{"formula": "AuCd", "sg": "P63/mmc", "xc": "DFT-PBE", "lowest Γ-point phonon frequency excluding acoustic modes (imaginary reported as negative) [1/cm]": 75.70}
{"formula": "Sn3S2Se4", "sg": "C2/m", "case": "+1.5% biaxial strain in the (100) plane", "xc": "optB88-vdW", "strain energy per atom [meV atom⁻¹]": 2.320, "direction-averaged in-plane stress σ_ip (positive for tension) [GPa]": 0.887}
{"formula": "LaNi4Cu", "sg": "P-6m2", "case": "+1.5% uniaxial strain along [0001]", "xc": "DFT-PBEsol", "cell length a [angstrom]": 4.930, "lattice parameter c [angstrom]": 3.988, "crystal density [g/cm³]": 8.650, "mean nearest-neighbour distance [angstrom]": 2.513, "minimum first-shell coordination distance d_min of Ni [angstrom]": 2.445, "longest Ni–X distance (X = first-shell neighbor) [angstrom]": 2.480}
{"formula": "YSc2AlN4", "sg": "I-4m2", "xc": "PET-OMat-S (machine-learned potential)", "remark": "without LO-TO splitting", "ω_max(Γ) [1/cm]": 615}
{"formula": "Sb2SSeI2", "sg": "P21/m", "xc": "PET-MAD-S 1.6+D3(BJ) (machine-learned potential)", "lowest Γ-point phonon frequency excluding acoustic modes (imaginary reported as negative) [1/cm]": 27.65}
{"formula": "TaMoSSe3", "sg": "P3m1", "xc": "rev-vdW-DF2", "cell volume per atom [Å³ per atom]": 21}
{"formula": "sodium silicide", "sg": "C2/c", "case": "+1.6% (001) biaxial strain", "xc": "DFT-PBEsol", "cell volume per atom [Å³ per atom]": 23, "experimental value": "unstrained NaSi (C2/c): volume 24.23 Å³/atom (293 K, diffraction)"}
{"formula": "MgMnSe2", "sg": "Cm", "xc": "DFT-PBE", "cell length a [angstrom]": 15.49, "b-axis lattice constant [angstrom]": 4.234, "lattice parameter c [angstrom]": 9.980, "crystal density [g/cm³]": 3.735, "mean nearest-neighbour distance [angstrom]": 2.562, "lattice parameter β (conventional cell) [degrees]": 104.9}
{"formula": "ordered AlIn0.5Ga0.5O3", "sg": "P-3m1", "case": "uniaxial strain ε = +0.75% along [0001]", "xc": "CHGNet 0.3.0 (machine-learned potential)", "strain energy per atom [meV atom⁻¹]": 0.526, "axial stress under uniaxial loading (tensile positive) [GPa]": 1.949}
{"formula": "β-sodium disulfide", "case": "under an applied pressure of 2 GPa", "xc": "DFT-PBE", "static ε_r": 7}
{"formula": "InGaAl2Sb4", "sg": "Pm", "case": "-1% uniaxial strain along [001]", "xc": "DFT-PBEsol", "remark": "doubtful: the gap is so narrow that the bands may be inverted", "electron band mass [m₀]": 0.04}
{"formula": "In3N2As", "sg": "Imm2", "xc": "MACE-MPA-0 (machine-learned potential)", "cell volume per atom [Å³ per atom]": 19}
{"formula": "Zn6SSe3Te2", "sg": "P3m1", "case": "under an applied pressure of 4.5 GPa", "xc": "DFT-PBE", "electron band mass [m₀]": 0.11}
{"formula": "ReWS2Se2", "sg": "P3m1", "xc": "r2SCAN+rVV10", "cell volume per atom [Å³ per atom]": 19}
{"formula": "ordered In0.125Ga0.875Se0.875S0.125", "sg": "P3m1", "case": "uniaxial strain ε = +2% along [11-20]", "xc": "revPBE+D3(BJ)", "computed lowest direct band-gap energy E_dir [eV]": 0.648}
{"formula": "ZrPd3Si3Ge", "sg": "Pm", "xc": "DFT-PBE", "average DOS within approximately ±0.2 eV of the Fermi level [states/eV per atom]": 0.397}
{"formula": "rhombohedral BiFeO3", "sg": "R3c", "case": "+3% biaxial strain in the (0001) plane, other dimensions held", "xc": "DFT-PBEsol", "remark": "doubtful", "strain energy per atom [meV atom⁻¹]": 21.45}
{"formula": "ZrGe2Si3N8", "sg": "Pm", "xc": "DFT-PBEsol", "electron band mass [m₀]": 0.56}
{"formula": "aluminium phosphate", "sg": "I-4", "case": "uniaxial strain ε = -1.2% along [110]", "xc": "DFT-PBEsol", "electron band mass [m₀]": 0.56}
{"formula": "ordered W0.75Mo0.25Te0.25Se1.75", "sg": "Pm", "case": "-3% (001) biaxial strain", "xc": "PBE+D3(BJ)", "cell volume per atom [Å³ per atom]": 20}
{"formula": "Ba2SnTiO6", "sg": "Fm-3m", "case": "at 3 GPa", "xc": "r2SCAN+SOC", "bulk modulus B_0 [GPa]": 183}
{"formula": "cinnabar-type mercury telluride", "case": "under an applied pressure of 2 GPa", "xc": "DFT-HSE06", "computed lowest direct band-gap energy E_dir [eV]": 1.040, "experimental value": "HgTe (F-43m) at ambient pressure: band gap 0 eV (a semimetal, at an unstated temperature)"}
{"formula": "FePt2Ni9", "sg": "P4/mmm", "case": "+1% biaxial strain in the (110) plane", "xc": "CHGNet 0.3.0 (machine-learned potential)", "cell volume per atom [Å³ per atom]": 12}
{"formula": "Pb3CdSeTe3", "sg": "Pmmm", "xc": "GFN1-xTB (tight binding)", "shear modulus (VRH average) [GPa]": 37.57, "Young's modulus (Voigt–Reuss–Hill average) [GPa]": 97.48, "ν_VRH": 0.297, "polycrystalline longitudinal sound velocity [km s⁻¹]": 3.876, "S-wave velocity of the polycrystalline material [km s⁻¹]": 2.082, "elastic-constant Debye temperature T_D [K]": 226.2}